Simulation summary

PET-OMat-S (machine-learned potential) gives Hf2SnSrO6 (P4/mmm) (external pressure of 2 GPa) a volume of 14.0 Å³ per atom.
rSCAN predicts that ZnTe (Cmcm) has a density of states within about 0.4 eV of the Fermi level of 0.224 states/eV per atom.
GGA-PBEsol gives ordered Zr0.5Ti0.5Se2 (P2_1/m) a volume of 21.2 Å³ per atom. As measured, Zr0.5Ti0.5Se2 (P2/m) has a volume of 23.13 Å³/atom (diffraction).
PBE+U gives CrKOF3 (Pbam) a magnetic moment of 0.00 μB per atom.